Simulation summary

Task: estimate the DFT-PBE result for orthorhombic BAlNP [Pmc21, #26].
Answer: Voigt–Reuss–Hill shear modulus 90.23 GPa, Hill Young's modulus EH 227.5 GPa, Poisson's ratio (Voigt–Reuss–Hill average) 0.261, polycrystalline longitudinal sound velocity 9.757 km/s and transverse acoustic velocity vT in polycrystalline form 5.553 km/s

Task: estimate the DFT-PBE result for trigonal CrMnP2 [P-3m1, #164].
Answer: cell volume per atom 12.5 Å3/atom

As measured, SiO2 (P41212) has a highest zone-centre phonon of 1196 cm⁻¹ (powder, infrared spectroscopy).
Task: estimate the DFT-PBEsol result for α-cristobalite SiO2 [P41212] (remark: without LO-TO splitting).
Answer: top zone-centre optical mode 1185 1/cm

Task: estimate the DFT-PBE result for FeCoNi [I4mm].
Answer: cell parameter a 2.490 Å, unit cell dimension c 10.83 Å, density 8.585 g/cm^3, avg. NN distance rNN 2.486 Å, smallest first-neighbour distance of iron 2.490 Å and distance from iron to the furthest atom in its first coordination sphere 2.544 Å

Q: What does PET-OMAD-S+D3(BJ) (machine-learned potential) give for orthorhombic In2GaSb2As [Imm2, #44]?
A: The bulk elastic modulus is 52 GPa.

Q: What does DFT-PBE give for orthorhombic Ti2CrN3 [Immm, #71]?
A: The average DOS within approximately ±0.2 eV of the Fermi level is 0.374 states/eV per atom, the spin polarization around the Fermi energy is -19.36 % and the largest single-site spin moment (m_max) is 2.191 Bohr magnetons.

Task: estimate the DFT-r2SCAN result for monoclinic Li3FeNi4O8 [C2/m, #12].
Answer: largest single-site spin moment (m_max) 4.050 Bohr magnetons

Q: What does DFT-r2SCAN give for monoclinic Co2Ni [Cm, #8] (+2% uniaxial strain along [001])?
A: The cell volume per atom is 10.7 Å3/atom.

Q: What does DFT-PBEsol give for zinc-blende AlP [F-43m] (-3% biaxial strain in the (110) plane)?
A: The cell volume per atom is 19.8 Å3/atom.

Q: What does DFT-PBEsol give for orthorhombic Ag3NbSe4 [Ima2, #46]?
A: The density is 6.009 g/cm^3, the avg. NN distance rNN is 2.486 Å, the cell parameter a is 8.161 Å, the lattice parameter b is 8.067 Å and the unit cell dimension c is 12.30 Å.

Task: estimate the DFT (LDA) result for tetragonal Pb2TiHfO6 [P4/mmm, #123].
Answer: reciprocal of the direction-averaged inverse hole effective mass 0.407 m_0

Task: estimate the SCAN result for rhombohedral PtCoNi6 [R-3m, #166].
Answer: cell volume per atom 11.2 Å3/atom